First-principles data

| Formula | Symmetry | Case | Functional | Remark | Result | experimental value |
|---|---|---|---|---|---|---|
| TiCrC2 | #166 | - | PET-OMat-S (machine-learned potential) | - | lowest optical phonon at the zone centre (negative if imaginary) 139.5 cm⁻¹ | - |
| TiSiC2 | R3m | +1.5% biaxial strain in the (0001) plane | PBEsol on HSE06 bands+SOC | doubtful | electron mobility at 300 K (mean over directions) 70.12 cm²/(V s); electron mobility at 300 K (in the strained plane, on average) 74.51 cm²/(V s); electron mobility at 300 K (normal to the strained plane) 61.36 cm²/(V s) | - |
| zinc-blende ZnS | - | at p = 7.5 GPa | DFT-r2SCAN | - | calculated smallest direct gap 3.096 eV | ZnS (sphalerite, F-43m) at ambient pressure: band gap = 3.67 eV |
| zinc-blende BP | F-43m | - | PET-OMAD-S (machine-learned potential) | - | volume 12 Å³/atom | volume = 11.77 Å³/atom (diffraction) |
| HfNbC2 | #187 | - | PET-OMAD-S (machine-learned potential) | - | shear modulus (Hill average) 68.20 GPa; Young's modulus (Hill average) 186.4 GPa; elastic constant C11 407.0 GPa; elastic constant C12 121.6 GPa; elastic constant C13 118.3 GPa; elastic constant C33 594.3 GPa | - |
| alpha-beryllium sulfate | - | - | DFT-PBE | - | calculated band gap 7.1 eV | - |
| ScGaAlN3 | #107 | +3% shear, axes [110] and [001] | SCAN | - | hole mass (harmonic mean over directions) 0.371 m_e; energy relative to the unstrained cell 5.739 meV/atom; shear stress 6.142 GPa | - |
| germanium carbide (GeC) | #166 | [1-100] axis strained by +3%, remaining dimensions unchanged | HSEsol | - | calculated band gap 1.0 eV | - |